Calculated properties

[LDA] B2 CoGa: atomic volume = 11.1 Å³/atom [expt.: volume 11.92 Å³/atom (diffraction)]
[HISS] stannite-type Cu2HgSnS4, uniaxial [110] strain of +2%: atomic volume = 21.5 Å³/atom
[PET-OMAD-S (machine-learned potential)] A15 Zr3Sn (space group Pm-3n, #223): atomic volume = 21.5 Å³/atom [expt.: volume 22.31 Å³/atom (diffraction)]
[TM] BaTi2N3 (space group Immm, #71): atomic volume = 13.3 Å³/atom
[PET-OMAD-S (machine-learned potential)] Ag2CuNbTe4 (space group P-42m): atomic volume = 29.2 Å³/atom
[vdW-DF3-opt1] BeZn3SeTe3 (space group Cm, #8): atomic volume = 25.2 Å³/atom
[PET-MAD-S 1.6 (machine-learned potential)] LiVO3 (space group Cm): atomic volume = 15.1 Å³/atom
[Stillinger-Weber (force field)] ordered Cd0.75Zn0.25Se0.25Te0.75 (space group Cm, #8): atomic volume = 30.9 Å³/atom
[r²SCAN] half-Heusler TiCoAs (space group F-43m), at 8 GPa: atomic volume = 13.8 Å³/atom
[WC] ordered PbS0.2Se0.6Te0.2 (space group I4mm, #107), uniaxial [001] strain of -1.5%: atomic volume = 29.2 Å³/atom
[PBEsol] SrCaSnO4 (space group Pmc21, #26): atomic volume = 13.8 Å³/atom
[HSE06] ordered Si0.875Ge0.125 (space group I-42m, #121): atomic volume = 20.3 Å³/atom